Calculated properties

formula; space group; system; theory; remark; bulk modulus B_0 [GPa]; observed
TiTa; Cmmm; -; EAM (force field); -; 138; -
Pb2CGe; Pmn21; -; PET-MAD-S 1.6 (machine-learned potential); -; 56; -
In2AlP2As; P3m1; -; PET-OMat-S (machine-learned potential); -; 60; -
W3PtS2Se6; P3m1; -; PBE+D3(BJ); -; 53; -
IrAl3; Pmm2; -; PET-OMAD-S (machine-learned potential); -; 151; -
VTaC2; P-6m2; -; SevenNet-l3i5 (machine-learned potential); -; 241; -
RhCuSbAs; P3m1; -; PET-OMat-S (machine-learned potential); -; 102; -
Fe4Co3Pd; Im-3m; -; SevenNet-l3i5 (machine-learned potential); -; 187; -
NaSnP; P63mc; -; PBE; -; 28; -
MnHgTe2; P-4m2; -; MACE-MPA-0 (machine-learned potential); not the ground state; 40; -
GeZr2O6; C2; -; SevenNet-l3i5 (machine-learned potential); doubtful; 69; -
CuAu-ordered InGaP2; -; -; PBEsol; -; 75; -
Al2PAs; R3m; -; PBE; -; 75; -
CdHg2Se3; Cm; -; Stillinger-Weber (force field); -; 52; -
cubic perovskite strontium hafnate; -; under 12 GPa; r2SCAN; -; 230; -
HfTi2SnS8; C2/m; -; PET-OMAD-S (machine-learned potential); -; 44; -
Ga4Sb3P; P-43m; on the lattice of In4Sb3P; PET-OMAD-S (machine-learned potential); -; 20; -
LaGdB8C4; I4/mmm; -; PET-OMat-S (machine-learned potential); -; 210; -
K6ZnTe4; P63mc; -; PET-OMat-S (machine-learned potential); -; 15; -
Zn7S4Se3; R3m; -; optB88-vdW; -; 66; -
MnSe (manganese selenide); Fm-3m; -; r2SCAN; not the ground state; 71; -
CdSc2Te4; I-4; -; SevenNet-l3i5 (machine-learned potential); -; 21; -
TaSnS8; P422; -; PET-OMat-S (machine-learned potential); -; 42; -
CsCl-type ruthenium aluminide; -; -; PBE; -; 202; bulk modulus 208 GPa
TiAgAl2; Fm-3m; -; PBE; -; 95; -
In2AlN3; I-4m2; -; PBE; -; 143; -
Mg3ZnO4; P4/mmm; -; PET-OMat-S+D3(BJ) (machine-learned potential); -; 168; -
rock-salt SnS; Fm-3m; -; PBE; -; 55; SnS (Pnma): bulk modulus 36.6 GPa (synchrotron powder XRD under pressure)
Sc3Ga3WO12; R3; -; PET-OMAD-S (machine-learned potential); -; 144; -
Al (aluminum); Fm-3m; -; LDA; -; 94; bulk modulus 75 GPa (adiabatic)
TaNbN2; P-6; -; MACE-MPA-0 (machine-learned potential); -; 350; -
TaW; Pm-3m; -; PBE; -; 246; -